According to r2SCAN, Ni7Te4 (P-4m2) has a magnetization M of 0.0 μ_B/atom.
According to r2SCAN, KSi2O3F3 (F-43m) has a formation energy from the elements of -3.0 eV/atom.
According to rev-vdW-DF2, rock-salt AgBr has a V/N of 24 A^3/atom. Experimentally, it has a volume of 24.07 Å³/atom (diffraction).
At the r2SCAN level, BiSbS2Cl2 (Pmc2_1) shows a theoretical minimum direct band gap of 1.67 eV.
At the PBE level, Zn2PdO3 (P2/m) shows a magnetization M of 0.0 μ_B/atom.
According to r2SCAN, Hf2GeO6 (C2/c) has a crystal density of 8.95 g cm⁻³, a formation energy ΔEcp relative to the most competing phases of 35 meV/atom and a crystal binding energy relative to isolated atoms of 6.86 eV/atom.
According to r2SCAN+rVV10, KCaBr3 (Pnma) has a V/N of 32 A^3/atom.
At the r2SCAN level, MnRh3C (Pm-3m) shows a largest atomic magnetic moment of 4.35 Bohr magnetons, a volume magnetization μ0M of 1.00 T, a magnitude of the spin polarization at the Fermi level of 0.0 % and a ferromagnetic stabilization energy relative to the lowest competing magnetic order of 46 meV per magnetic atom.
According to G0W0@r2SCAN (with r2SCAN's spin-orbit coupling added), cubic K2PtBr6 (Fm-3m) has a theoretical min. direct gap (G0W0, incl. SOC) of 3.10 eV and a theoretical difference between the direct and fundamental band gaps (G0W0+SOC) of 0.09 eV.
According to r2SCAN+rVV10, Rb2MgHfS4 (I-42m) has a theoretical Eg of 3.3 eV.
According to rev-vdW-DF2, TlSbO3 (R-3) has a formation energy from the elements of -1.3 eV/atom.
According to AFQMC on cohesion (against r2SCAN), CsK2Sb (Fm-3m) has an auxiliary-field quantum Monte Carlo correction to the cohesive energy of 0.05 eV/atom.
According to r2SCAN+U, Ca5Fe3O12 (P-1) (remark: the magnetic order is undecided) has a magnetization M of 0.6 μ_B/atom.
At the r2SCAN+U level, Ca3WO6 (R-3) shows a crystal density of 4.79 g cm⁻³.
According to a study of an altermagnet's splitting in HSE06 (with r2SCAN+U+rVV10's k-mesh correction), CoICl (I2_12_12_1) has a HSE06-calculated average altermagnetic (AM) splitting of opposite-spin bands of 0.077 eV.
At the HSE06 level, CsNaAg4Te3 (P4/mmm) shows a theoretical Eg of 1.1 eV.
At the r2SCAN level, UCo2Ga2 (I4/mmm) shows a crystal density of 10.18 g cm⁻³, a crystal binding energy relative to isolated atoms of 4.33 eV/atom and a D(EF) of 0.925 per eV per atom.
At the r2SCAN level, NaLiTa2O6 (R3) shows a crystal density of 7.16 g cm⁻³, a formation energy ΔEcp relative to the most competing phases of 20 meV/atom and a crystal binding energy relative to isolated atoms of 6.46 eV/atom.
At the r2SCAN+U level, CsNiF4 (P4/n) (remark: the magnetic order is undecided) shows a largest atomic magnetic moment of 1.01 Bohr magnetons, a volume magnetization μ0M of 0.12 T and a ferromagnetic stabilization energy relative to the lowest competing magnetic order of 0.0 meV per magnetic atom.
According to r2SCAN+rVV10, CsCu2Br3 (Cmcm) has a magnetization M of 0.0 μ_B/atom.
According to r2SCAN, YGa3 (P6_3/mmc) has a formation energy from the elements of -0.6 eV/atom.
At the r2SCAN+rVV10 level, LaV2Ru2Be (Cmcm) shows a magnetization M of 0.0 μ_B/atom.
At the r2SCAN+DMFT on the frontier bands at 600 K level, RbTc2O3F3 (Fdd2) (bands: r2scan, kelvin: 600) shows a z component of the instantaneous local moment in frontier-band DMFT of 2.93 Bohr magnetons.
At the HSE06 level, PdBrF (P2_1) shows a theoretical Eg of 2.0 eV.
At the r2SCAN+rVV10 level, YCCl (P2_1/c) shows a formation energy from the elements of -1.5 eV/atom.
At the a study of an altermagnet's splitting in HSE06 (with r2SCAN+U+rVV10's k-mesh correction) level, VTcBr6 (P4_2/m) (remark: from a coarse k-mesh) shows a HSE06-calculated average altermagnetic (AM) splitting of opposite-spin bands of 0.196 eV.
According to PBE, NaB3S (P4/mbm) has a V/N of 13 A^3/atom.
According to r2SCAN, Cs2NaP7 (Cm) has a magnetization M of 0.0 μ_B/atom.
According to PBE, PrZn2 (P6/mmm) has a V/N of 22 A^3/atom.
According to r2SCAN+rVV10, W2Mo2O11Cl2 (C2) has a V/N of 16 A^3/atom.
At the r2SCAN+U+rVV10 level, LiMnO(AsO4) (P-1) shows a V/N of 10 A^3/atom.
At the r2SCAN+rVV10 level, Ca2BeF6 (C2) shows a V/N of 12 A^3/atom.